Simulation summary

Ti2Cd (C2/m) by PET-MAD-S 1.6 (machine-learned potential) → volume 18 Å³/atom [measured: Ti2Cd (I4/mmm): volume 18.36 Å³/atom (diffraction)]
Pb2InGa3O8 (R-3m) by HSE06 → volume 13 Å³/atom